DFT results

With r²SCAN+U, we obtain for BaCoO₃ (space group C2/c) a formation enthalpy of -2.0 eV per atom.
With r2SCAN, we obtain for Fe2P-type Pt₂Ge (space group P6̄2m) (nonmagnetic calculation) an average volume per atom of 15 Å^3/atom.
Calculations on Ti2AgHg (space group P4/mmm) with optB86b-vdW yield an average volume per atom of 17 Å^3/atom.
With r2SCAN, we obtain for Cs₂Pd₃Tl₄In (space group R3̄m) a formation enthalpy of -0.3 eV per atom.
Calculations on Ba₂CrSbO₆ (space group Fm3̄m) with r²SCAN+rVV10 yield a mass per unit volume of 6.97 g/cm^3, a formation energy ΔEcp relative to the most competing phases of -32 meV per atom and an E_coh of 5.41 eV per atom.
With r²SCAN+rVV10, we obtain for Tl₂PdF₄ (space group P4/mmm) a formation enthalpy of -1.7 eV per atom.
With LDA against the same mixture, we obtain for Tl₂PbCdSe₄ (space group C2) (compare: mixture) an energy above the competing phase assemblage in the local-density approximation of 56 meV per atom.
Calculations on KMn₃O₆ (space group P2₁/m) with r2SCAN yield an average volume per atom of 14 Å^3/atom.
Calculations on MgIn₂Te₄ (space group I4̄) with PBE yield a formation enthalpy of -0.5 eV per atom.
Calculations on EuCuBi (space group P63/mmc) with r²SCAN+rVV10 yield a magnetization M of 2.3 μ_B/atom. In the lab, it shows a saturation moment per atom of 2.43 μB (hexagonal ZrBeSi-type, single crystal, in a saturating field, along c, 2 K, isothermal magnetisation up to 16 T).
Calculations on CsRh4Zn2P2 (space group P4/mmm) with r2SCAN yield an average volume per atom of 19 Å^3/atom.
Calculations on TiNi₃ (space group P6₃/mmc) with r2SCAN yield a bulk modulus B of 214 GPa.
Calculations on VTcBr6 (space group P42/m) with r²SCAN+U+rVV10 yield a maximal altermagnetic spin-splitting energy of 0.58 eV, an average altermagnetic spin splitting of 0.164 eV and an energy by which the lowest altermagnetic ordering is favored over its best non-AM competitor of 0.6 meV per magnetic atom.
Calculations on Na₂GeO₃ (space group C2/m) with r²SCANh yield a magnetization M of 0.0 μ_B/atom.
With r2SCAN, we obtain for ZnBePN₃ (space group Cc) a formation enthalpy of -0.8 eV per atom.
With r2SCAN, we obtain for HfPdGe (space group P6₃mc) a modulus of rigidity of 62 GPa and an E-modulus of 163 GPa.
With PBE, we obtain for WN₂ (space group P3̄m1) a formation enthalpy of 0.1 eV per atom.
With r2SCAN, we obtain for Ba₃VN₃ (space group P6₃/m) a formation enthalpy of -1.0 eV per atom.
Calculations on KZn₃InO₅ (space group P2₁/m) with HSE06 yield a computed energy band gap of 2.7 eV.
With r²SCAN+rVV10, we obtain for rhombohedral CrBr₃ a mass per unit volume of 4.58 g/cm^3, a formation energy ΔEcp relative to the most competing phases of -254 meV per atom and an E_coh of 3.13 eV per atom. Experiment gives CrBr3 (R-3) a density of 4.68 g/cm³ (hexagonal, 298 K) and a cohesive energy of 2.94 eV per atom (heats of formation).
With HSE06, we obtain for Zr₅N₄Se₄ (space group P2/m) a computed energy band gap of 0.8 eV.
Calculations on Sn₅I₁₂ (space group P312) with r²SCAN+rVV10 yield a mass per unit volume of 5.03 g/cm^3, a formation energy ΔEcp relative to the most competing phases of 23 meV per atom and an E_coh of 2.51 eV per atom.
Calculations on NiI (space group F-43m) with r²SCAN+rVV10 yield a maximum local magnetic moment of 0.74 Bohr magnetons, a magnetization of 0.21 T, a magnitude of the spin polarization at the Fermi level of 69 % and an energy of the lowest non-ferromagnetic order relative to the ferromagnetic state of 15 meV per magnetic atom.
Calculations on Tl₃Cu₂O₄Br (space group P4/mmm) with r²SCAN+rVV10 yield a magnetization M of 0.0 μ_B/atom.